Calculated properties

When the lithium magnesium molybdenum oxide Li3Mg2Mo3O8 in I213 is calculated with r²SCAN+U, the mean atomic volume is 9.9 Å3/atom.
We ran DFT (r2SCAN) on the iron nickel silicide FeNiSi in Pnma and found that its mean atomic volume is 11.4 Å3/atom.
When the magnesium beryllium sulfide MgBeS2 in I-42d is calculated with r²SCAN+rVV10, the mean atomic volume is 18.0 Å3/atom.
When the zirconium tantalum vanadium selenide ZrTaV2Se6 in P63 is calculated with r²SCAN+rVV10, the mean atomic volume is 20.8 Å3/atom.
When AlTi3N5 in Cmcm is calculated with DFT (r2SCAN), the mean atomic volume is 9.4 Å3/atom.
We ran DFT (PBEsol) on the chromium zinc nitride Cr2ZnN in P63/mmc and found that its mean atomic volume is 10.6 Å3/atom.
When the calcium cobalt nitride CaCo2N2 in P-3m1 is calculated with DFT (r2SCAN), the mean atomic volume is 11.2 Å3/atom.
When the iridium tungsten selenide IrWSe5 in P21 is calculated with r²SCAN+rVV10, the mean atomic volume is 21.2 Å3/atom.
We ran DFT (r2SCAN) on FeScGaAlN4 in Pc and found that its mean atomic volume is 11.8 Å3/atom.
When Li9Al13Cr6O30 in P2/m is calculated with r²SCAN+U, the mean atomic volume is 9.1 Å3/atom.
When the cobalt hydride Co3H2 in P-31c is calculated with DFT (r2SCAN), the mean atomic volume is 7.2 Å3/atom.
We ran DFT (r2SCAN) on YAuF6 in Pna21 and found that its mean atomic volume is 15.3 Å3/atom.
When K10MgSc8GeS20 in P2 is calculated with hybrid DFT (HSE06), the mean atomic volume is 22.8 Å3/atom.
When FeIn2Se3S in Pc is calculated with r²SCAN+rVV10, the mean atomic volume is 24.9 Å3/atom.
When the barium lanthanum iron oxide BaLaFe3O7 in Cmm2 is calculated with r²SCAN+U, the mean atomic volume is 15.4 Å3/atom.
We ran DFT (r2SCAN) on KAl5P4Te2 in I-4m2 and found that its mean atomic volume is 24.3 Å3/atom.
We ran DFT (r2SCAN) on YGe3N5 in Pna21 and found that its mean atomic volume is 12.8 Å3/atom.
We ran r²SCAN+rVV10 on ZnSeF6 in P63mc and found that its mean atomic volume is 12.9 Å3/atom.
We ran r²SCAN+U on BaCo2GeO6 in C2/m and found that its mean atomic volume is 12.7 Å3/atom.
When the tungsten beryllium silicide W2Be3Si in P63/mmc is calculated with DFT (r2SCAN), the mean atomic volume is 10.9 Å3/atom.
When BaLaSbO5 in P21/c (ISPIN = 1) is calculated with DFT (r2SCAN), the mean atomic volume is 18.3 Å3/atom.
We ran DFT (r2SCAN) on the neodymium indium vanadium nitride NdInVN3 in Pca21 and found that its mean atomic volume is 14.9 Å3/atom.
Experimentally, ZrSiO4 (I41/amd) has a volume of 10.91 Å³/atom (diffraction). We ran DFT (r2SCAN) on zircon (ZrSiO4) and found that its mean atomic volume is 10.9 Å3/atom.
When HfNi6Si in P4/mmm is calculated with DFT (r2SCAN), the mean atomic volume is 11.5 Å3/atom.